Computed values

trigonal Ge₂Ga₂Te₅ in #164 / rVV10 (remark: doubtful) / near-Fermi-level density of states (DOS, window half-width ≈ 0.2 eV) 0.450 states/eV per atom
tetragonal tantalum digermanide (TaGe₂) in #139, +3% uniaxial strain along [100] / PET-OMat-S (machine-learned potential) / cell volume per atom 17 Å³ per atom [experiment: unstrained TaGe2 (P6222): volume = 15.79 Å³/atom (diffraction)]
tetragonal YAl₄N₅ in #139 / DFT (LDA) (remark: doubtful: it includes the strain energy of another functional's geometry) / E_form -1.5 eV/atom
NaCl-type strontium telluride, +1% uniaxial strain along [111] / DFT-PBEsol / cell volume per atom 36 Å³ per atom
CoAl4 in C2/m, at 10 GPa / DFT (LDA) / cell volume per atom 13 Å³ per atom
rhombohedral ordered NaTa₀.₅Nb₀.₅O₃ in #148 / SevenNet-l3i5 (machine-learned potential) / lowest ω_opt(Γ) (< 0 if imaginary) -118.1 cm⁻¹
hexagonal NbAl₅ in #182, +1.6% uniaxial strain along [0001] / optB88-vdW / cell volume per atom 17 Å³ per atom
orthorhombic ordered Mg₀.₅Cd₀.₅F₂ in #65 / DFT-PBEsol / unit-cell parameter a 6.963 Å / b-axis lattice constant 6.969 Å / lattice parameter c 3.241 Å / crystallographic density D_x 4.492 g/cm³ / ⟨d_NN⟩ 2.035 Å / shortest Cd–neighbor distance in the first coordination shell 2.219 Å
In3GaN4 in Cm, +1.2% biaxial strain in the (001) plane / GFN1-xTB (tight binding) / energy difference ΔE with respect to the unstrained lattice 1.784 meV atom⁻¹ / mean in-plane normal stress in the tension-positive convention 1.441 GPa
WNbSe₄, sheet / PBEsol+SOC / near-Fermi-level density of states (DOS, window half-width ≈ 0.2 eV) 0.652 states/eV per atom
tetragonal Na₂Hg in #140 / DFT (LDA) / near-Fermi-level density of states (DOS, window half-width ≈ 0.2 eV) 0.345 states/eV per atom
alpha-Sn in Fd-3m / DFT (LDA) / cell volume per atom 34 Å³ per atom [experiment: volume = 34.19 Å³/atom (diffraction)]
orthorhombic ZrTa₃Si₄ in #25, at 4 GPa / DFT (LDA) / longest Si–neighbour distance in the first coordination sphere 2.961 Å / volume change -2.323 %
tetragonal TiTaNbCo₉ in #99, +0.8% biaxial strain in the (001) plane / DFT-PBE / near-Fermi-level density of states (DOS, window half-width ≈ 0.4 eV) 1.119 states/eV per atom
trigonal VW₂MoS₈ in #156, on the lattice of TaW2MoS8 / DFT-PBE / magnetic moment per atom 0.1 μB/atom
tetragonal TiNi₂AuZn₂ in #99, -2.4% biaxial strain in the (100) plane / PET-OMAD-S (machine-learned potential) / energy difference ΔE with respect to the unstrained lattice -0.523 meV atom⁻¹ / mean in-plane normal stress in the tension-positive convention 0.049 GPa
trigonal Al₆PAs₂Sb₃ in #156 / DFT-r2SCAN (remark: without LO-TO splitting) / highest Γ-point phonon frequency 431 cm⁻¹
tetragonal Ba₂ZrNbO₆ in #123 / DFT-PBE (remark: without LO-TO splitting) / highest Γ-point phonon frequency 621 cm⁻¹
paramelaconite (Cu₄O₃), -4.5% biaxial strain in the (001) plane / DFT-PBE / theoretical band gap E_g 0.0 eV [experiment: Cu4O3 (I41/amd): optical gap = 1.37 eV (the onset of strong absorption, above a weaker tail, at room temperature, by optical absorption, on a film)]
tetragonal Cr₂FeRuN in #123, +2% biaxial strain in the (110) plane, other dimensions held / optB88-vdW / near-Fermi-level density of states (DOS, window half-width ≈ 0.2 eV) 1.280 states/eV per atom
rhombohedral SnBiSbSe₄ in #160, -2% uniaxial strain along [0001] / WC / theoretical band gap E_g 0.0 eV
rhombohedral ordered Ge₀.₇₅Si₀.₂₅ in #160 / LAK / theoretical band gap E_g 1.0 eV
trigonal Ga₂Al₂N₃As in #156, +1.2% shear strain between [0001] and [1-100] / PBE+D3(BJ) (remark: doubtful: the average over energy may be far from the value at the Fermi level itself, and can even change the other way) / near-Fermi-level density of states (DOS, window half-width ≈ 0.2 eV) 0.112 states/eV per atom
Ti2N2ClBr in Pmm2 / PET-OMat-S+D3(BJ) (machine-learned potential) / lowest ω_opt(Γ) (< 0 if imaginary) 77.65 cm⁻¹